crystal  space group  case  method  remark  mean atomic volume [Å3/atom]  expt.
rhombohedral Bi2Te3  R-3m  +1.5% uniaxial strain along [11-20]  r²SCAN+D3(BJ)  -  35.1  unstrained Bi2Te3 (R-3m): volume = 33.95 Å³/atom (diffraction)
Al1 Cd1 Y4 Zn2  R-3m, No. 166  -  PET-OMAD-S (machine-learned potential)  -  23.0  -
LaBr2  R3m  +2.4% biaxial strain in the (0001) plane  rVV10  -  34.8  unstrained LaBr2 (P63/mmc): volume = 33.71 Å³/atom (diffraction)
AlGa3N3Sb  Cm  -  PBEsol  -  16.7  -
B1 N1 Zr3  R-3, No. 148  -  r2SCAN  -  15.7  -
Nb1 W1  Cmme, No. 67  -  PET-OMat-S (machine-learned potential)  -  17.1  -
Ba2SrPbPt2O6  Cm  -1.6% biaxial strain in the (010) plane  HSE06  -  16.1  -
Au1 Cd1 Na1 S2  P3m1, No. 156  -  r2SCAN  -  22.3  -
Al5 As3 Ga1 N3  P3m1, No. 156  -  r²SCAN+SOC  -  16.0  -
InAl2GaAsBi3  Pm  at 3 GPa  Hartree-Fock  -  30.0  -
Ba1 In2 P2  P6_3/mmc, No. 194  -  LDA  -  26.8  Ba1 In2 P2 (P21/m): volume = 26.92 Å³/atom (90 K, diffraction)
Hf2 Ru1 Ta1  P4/mmm, No. 123  -  OFR2  -  18.0  -
Pd9 Ta1 V2  P-3m1, No. 164  -  r2SCAN  -  14.9  -
Al1 Zn2  I4/mmm, No. 139  -  SevenNet-0 (machine-learned potential)  doubtful: it relaxed to a cell whose proportions differ from the given one's by over 8%  16.0  -
Al2 B5 N6 P1  R3m, No. 160  -  r2SCAN  -  8.0  -
Hf1 Ir6 Sc4 Ti1  C2/m, No. 12  biaxial ε∥ = -0.5%, (100) plane  r2SCAN  -  16.4  -